Formula  Symmetry  System  observed  Method  Remark  Result
tetragonal cobalt disilicide (CoSi2)  No. 139  -  CoSi2 (Fm-3m): volume 12.87 Å³/atom (diffraction)  PBEsol  -  volume 11.7 Å3/atom
Zr3TiPt4Si4  Pm  +1% biaxial strain in the (001) plane  -  PBEsol  -  strain energy per atom 3.462 meV atom⁻¹; ⟨σ_∥⟩ (tension positive) 3.489 GPa
orthorhombic BaO6SrZr2  No. 25  -  -  rigid-ion Morse (force field)  doubtful; without LO-TO splitting  top zone-centre optical mode 871 1/cm
rhombohedral AlGaInO6Y  No. 146  (0001)-plane biaxial strain: -0.5%  -  r2SCAN  -  strain energy per atom 0.777 meV atom⁻¹; ⟨σ_∥⟩ (tension positive) -2.314 GPa
trigonal Ba2O9SrZr3  No. 164  -  -  TPSS  -  calculated lowest direct bandgap 3.589 eV
Cu2AuSn  Fm-3m  -  -  PBEsol  -  density of states N(E) averaged over approximately E_F ± 0.2 eV 0.258 states/eV per atom; mean magnitude of the group velocity on the Fermi surface 11.01 10⁵ m/s
hexagonal SiSn  No. 187  -  -  PBEsol  -  formation energy from the elements 0.13 eV/atom
orthorhombic Ca3CoO9Re2  No. 63  -  -  PBE+U  -  lattice parameter a 5.697 Å; b lattice parameter 9.940 Å; unit cell dimension c 13.19 Å
trigonal HfN3Nb2  No. 164  -  -  PBEsol  -  calculated density 10.45 g/cm^3; avg. NN distance r_NN 2.203 Å; lattice parameter a 3.121 Å; unit cell dimension c 7.654 Å; average distance from the Nb site to its 6 nearest neighbors 2.206 Å
orthorhombic CaCuO3Sr  No. 44  -  -  SevenNet-l3i5 (machine-learned potential)  -  volume 13.9 Å3/atom
tetragonal C2TaTi  No. 123  lattice parameters set to VTaC2 values  -  PBEsol  -  lowest Γ-point phonon frequency excluding acoustic modes (imaginary reported as negative) 255.1 1/cm
rhombohedral Sb  R-3m  -  -  PBEsol  doubtful: the k-mesh, or the interpolation on it, may be too coarse  density of states N(E) averaged over approximately E_F ± 0.2 eV 0.072 states/eV per atom
hexagonal Co6MoW  No. 187  -  -  PBE  -  formation energy from the elements -0.08 eV/atom
cubic AsNa6O8P  No. 195  P = 5 GPa  -  PBE  doubtful: the cell isn't fully relaxed  volume 13.0 Å3/atom
Mg2CdZnSe4  P3m1  -  -  PBEsol  -  lattice parameter a 4.171 Å; unit cell dimension c 13.65 Å; calculated density 4.378 g/cm^3; avg. NN distance r_NN 2.530 Å
tetragonal Al6NbW  No. 123  -  -  PET-OMAD-S (machine-learned potential)  -  formation energy from the elements -0.28 eV/atom
cubic perovskite lead(II) titanate  -  -  PbTiO3 (tetragonal, P4mm): highest zone-centre phonon 794 cm⁻¹ (single crystal, A1(LO3) mode, Raman)  SevenNet-0 (machine-learned potential)  without LO-TO splitting  top zone-centre optical mode 449 1/cm
hexagonal N6Nb5Zr  No. 187  -  -  PBE  -  density of states N(E) averaged over approximately E_F ± 0.4 eV 0.251 states/eV per atom
cubic NiSiTi  No. 216  uniaxial strain ε = +1.6% along [111]  -  PBEsol  -  calculated lowest direct bandgap 1.201 eV
BiSbI6  -  sheet  -  LDA  without LO-TO splitting  top zone-centre optical mode 175 1/cm
BP  P-6m2  +1% biaxial strain in the (0001) plane  BP (F-43m): smallest direct gap 4.25 eV (film, photo- and electroreflectance)  LDA (VWN)  -  calculated lowest direct bandgap 0.735 eV
hexagonal CrN3Sr3  No. 176  P = 5 GPa  -  PBE  -  volume 18.3 Å3/atom
cubic elemental sulfur (S)  No. 221  -  S (orthorhombic, Fddd): bulk modulus 7.7 GPa  PBE  -  compression modulus 84 GPa
trigonal Ge2SiSn  No. 156  uniaxial strain ε = +1.2% along [1-100]  -  PET-MAD-S 1.6 (machine-learned potential)  -  volume 25.3 Å3/atom
tetragonal O3PbV  -  nonmagnetic calculation  -  SCAN  -  density of states N(E) averaged over approximately E_F ± 0.4 eV 0.359 states/eV per atom
orthorhombic Br4MgZn  No. 65  -  -  PBE  -  calculated density 4.104 g/cm^3; avg. NN distance r_NN 2.600 Å; lattice parameter a 9.239 Å; b lattice parameter 9.362 Å; unit cell dimension c 3.829 Å; average distance from the Br site to its 3 nearest neighbors 2.697 Å
tetragonal BInP2  No. 115  (001)-plane biaxial strain: +2%  -  PBE+D4  -  lowest Γ-point phonon frequency excluding acoustic modes (imaginary reported as negative) 112.8 1/cm
tetragonal GeSb2Se4  No. 119  -  -  r2SCAN+rVV10  doubtful: it includes the strain energy of another functional's geometry  formation energy from the elements -0.16 eV/atom
HfNb2O6  C222  -  -  r2SCAN  doubtful: it includes the strain energy of another functional's geometry  formation energy from the elements -2.75 eV/atom
Li2MnF5  C2/c  +1% uniaxial strain along [010]  Li2MnF5 (C2/c): a = 10.016, b = 4.948, c = 7.408 Å (on the paper's own axes)  PBEsol  not the ground state  lattice parameter a 9.951 Å; b lattice parameter 5.008 Å; unit cell dimension c 7.372 Å; calculated density 3.210 g/cm^3; avg. NN distance r_NN 1.877 Å; minimum distance from F to its nearest neighbors 1.845 Å
tetragonal CoFeNi  No. 107  -  -  PBEsol  -  density of states N(E) averaged over approximately E_F ± 0.2 eV 1.312 states/eV per atom; mean magnitude of the group velocity on the Fermi surface 1.791 10⁵ m/s; spin polarization ratio near the Fermi energy -76.71 %; largest local spin magnetic moment μ_spin 2.728 μB
RuPtNiSi6  P3m1  -  -  MACE-MPA-0 (machine-learned potential)  -  lowest Γ-point phonon frequency excluding acoustic modes (imaginary reported as negative) 41.85 1/cm